First-principles data

Crystal; Symmetry; Method; Mean atomic volume [Å³ per atom]; expt.
Pa-Sc-Ru compound PaSc3Ru3; I4mm; r2SCAN; 18.9; -
NiCoO3; R-3; r2SCAN; 8.7; -
ordered Sb2Se2.625S0.375; P-1; HSE06+D3; 25.3; -
NaBiS2 (sodium bismuth sulfide); R-3m; r2SCAN; 23.9; -
Nd-Mg-Hg compound NdMgHg; P-62m; r2SCAN; 26.1; -
TmAgS2 (thulium silver sulfide); I41md; r2SCAN; 21.3; -
Zn3Mo2O9 (zinc molybdenum oxide); P21/m; r²SCAN+U; 14.6; volume = 14.68 Å³/atom (diffraction)
Ga2 S2 Te1; I41md; r²SCAN+rVV10; 25.4; -
HgBiAs; P3m1; r2SCAN; 29.2; -
Na12Cd7In; R-3; r²SCAN+rVV10; 27.5; -
distorted-rutile niobium dioxide; I41/a; r²SCAN+rVV10; 11.7; volume = 11.72 Å³/atom (diffraction)
Ca-Ag-Al compound Ca2AgAl; Cmcm; r2SCAN; 25.5; -
cubic germanium telluride; -; r²SCANh; 26.5; volume = 26.81 Å³/atom (diffraction)
Sr6CaSn(BO3)6; R-3; r2SCAN; 12.6; -
BaSr2PbF8 (barium strontium lead fluoride); I4/mmm; r2SCAN; 17.3; -
Fe5IrSi2 (iron iridium silicide); P-4m2; OFR2; 11.3; -
skutterudite Sn3Ir2Se3; -; r²SCAN+rVV10; 22.7; -
Mg3(BO3)(OH)3; P63/m; r2SCAN; 8.5; volume = 8.27 Å³/atom (diffraction)
Li-Ni-Ga compound LiNi6Ga6; Immm; r2SCAN; 12.9; -
L12 CrPt3; Pm-3m; r2SCAN; 14.8; volume = 14.52 Å³/atom (diffraction)
Ge1 Te4 Ti1; Cmc21; vdW-DF3-opt2; 27.7; -
Ge2 Mg1 Ni1 O6; R3; r²SCAN+U; 9.7; -
ordered CuIn0.5Ga0.5S2; I-4; HSE06; 20.2; -
O8 Pb2 Te1 U1; P21/c; r²SCAN+rVV10; 14.7; volume = 14.77 Å³/atom (296 K, diffraction)